1. Sn2HfSiO8 (Cmm2, #35): LDA electron band mass 0.31 m0
2. Hf3Nb4 (Fmm2, #42): PBE density of electronic states g(E) within roughly 0.2 eV on either side of the Fermi level 1.532 states/eV per atom
3. Hf2TiS6 (C2/m, #12), under biaxial strain of -2% in the (001) plane: LAK (remark: doubtful) electron band mass 0.66 m0
4. Na2MgSe2 (Ibam, #72): PET-OMat-S+D3(BJ) (machine-learned potential) incompressibility 28 GPa
5. AgCuAl (C2/m, #12), under biaxial strain of +1.5% in the (001) plane: EAM (force field) (remark: doubtful: it relaxed to a cell whose proportions differ from the given one's by over 8%) strain energy 2.695 meV per atom, average in-plane normal stress (+ tensile, − compressive) 1.829 GPa
6. CdTe, +0.8% strain applied along the [001] axis: MACE-MPA-0 (machine-learned potential) (remark: without LO-TO splitting) maximum zone-center phonon frequency (no LO-TO splitting) 124 cm^-1 [experiment: unstrained CdTe (F-43m): highest zone-centre phonon 141 cm⁻¹ (Raman scattering)]
7. OsSe2 (Pnnm), on the lattice of FeSe2: PBEsol electron band mass 0.35 m0
8. Cu2NiAg (F-43m, #216): PBE (remark: without LO-TO splitting) maximum zone-center phonon frequency (no LO-TO splitting) 217 cm^-1
9. In2AlPAs2 (I-4m2, #119): PBE (remark: without LO-TO splitting) maximum zone-center phonon frequency (no LO-TO splitting) 345 cm^-1
10. In4Te3 (R-3m, #166): LDA density of electronic states g(E) within roughly 0.2 eV on either side of the Fermi level 0.472 states/eV per atom
11. BiInO2Se (I4mm, #107): PBE computed E_gap 0.00 eV
12. Ba2BiTaO6 (Amm2, #38): PBEsol a 8.311 angstrom, b-axis lattice constant 6.292 angstrom, unit cell dimension c 6.382 angstrom, crystallographic density Dx 7.568 g/cm3, average nearest-neighbor distance 2.148 angstrom, d_min(Bi–any atom) 2.235 angstrom
13. YScGaN3 (Imm2, #44), constrained to the YScInN3 lattice: LDA average nearest-neighbor distance 2.207 angstrom, average distance from the Ga site to its 6 nearest neighbors 2.306 angstrom
14. Pb2NbZrO6 (Fm-3m, #225), +1.5% strain applied along the [110] axis: PBE atomic volume 14.2 Å3/atom
15. Ba2ZrPbO6 (P4/mmm): PBE heat of formation -2.51 eV/atom
16. NaLaTiTaO6 (F-43m, #216): revTPSS (remark: doubtful) density of electronic states g(E) within roughly 0.2 eV on either side of the Fermi level 0.211 states/eV per atom
17. Sr3Ru2O7 (I4/mmm), -4.5% uniaxial strain along [110], other dimensions held: PBEsol density of electronic states g(E) within roughly 0.4 eV on either side of the Fermi level 0.557 states/eV per atom, spin polarisation of the electronic states near the Fermi level 0.07 %, uniaxial stress (+ tensile, − compressive) -9.866 GPa
18. spinel FeCr2O4: r2SCAN density of electronic states g(E) within roughly 0.4 eV on either side of the Fermi level 0.387 states/eV per atom, spin polarisation of the electronic states near the Fermi level 99.42 %, largest local magnetic moment (spin contribution) 3.261 μB
19. hcp Tc (P63/mmc), at 10 GPa: CHGNet 0.3.0 (machine-learned potential) atomic volume 14.2 Å3/atom [experiment: Tc (P63/mmc) at ambient pressure: volume 14.30 Å³/atom (diffraction)]
20. hexagonal Ge2Bi2Te5, under biaxial strain of -1.5% in the (0001) plane: LDA strain energy 3.592 meV per atom, average in-plane normal stress (+ tensile, − compressive) -1.314 GPa
21. CdF2, sheet: HSE06 electron affinity 4.42 eV
22. PbGe5 (C2/m), -1.5% uniaxial strain along [100]: PBEsol density of electronic states g(E) within roughly 0.4 eV on either side of the Fermi level 0.210 states/eV per atom, uniaxial stress (+ tensile, − compressive) -1.205 GPa
23. ScMnSi (P-62m), no spin: PBEsol (remark: doubtful) density of electronic states g(E) within roughly 0.4 eV on either side of the Fermi level 1.073 states/eV per atom
24. RuBiFe2O6 (R3, #146): PBE+U (remark: not the ground state) density of electronic states g(E) within roughly 0.2 eV on either side of the Fermi level 0.390 states/eV per atom, spin polarisation of the electronic states near the Fermi level 95.38 %, largest local magnetic moment (spin contribution) 4.161 μB
25. face-centered cubic Ti, +0.8% strain applied along the [110] axis: PET-OMat-S (machine-learned potential) strain energy 0.306 meV per atom, uniaxial stress (+ tensile, − compressive) 0.709 GPa
26. SnGeSb4Te8 (R-3m, #166): HSE06 computed minimum direct band gap 0.485 eV
27. TaSSe (P21/m): r2SCAN density of electronic states g(E) within roughly 0.4 eV on either side of the Fermi level 0.429 states/eV per atom
28. CdZn2SeTe2 (Cm), -1.2% biaxial strain in the (010) plane: r2SCAN atomic volume 28.1 Å3/atom
29. YSc2N3 (C2/m, #12), biaxially strained by +1.5% in the (001) plane, cell otherwise fixed: PBE0 computed minimum direct band gap 2.438 eV
30. CrMoN2 (R-3m, #166): PBE (remark: not the ground state) net magnetization 0.68 μB per atom
31. Ga2BAsSb2 (Imm2): PBEsol crystallographic density Dx 5.702 g/cm3, average nearest-neighbor distance 2.326 angstrom, a 3.958 angstrom, b-axis lattice constant 12.06 angstrom, unit cell dimension c 5.721 angstrom, average distance from the B site to its 4 nearest neighbors 2.265 angstrom
32. TaNb3P4 (C2, #5), +0.75% strain applied along the [100] axis: PET-OMAD-S (machine-learned potential) strain energy 0.859 meV per atom, uniaxial stress (+ tensile, − compressive) 2.441 GPa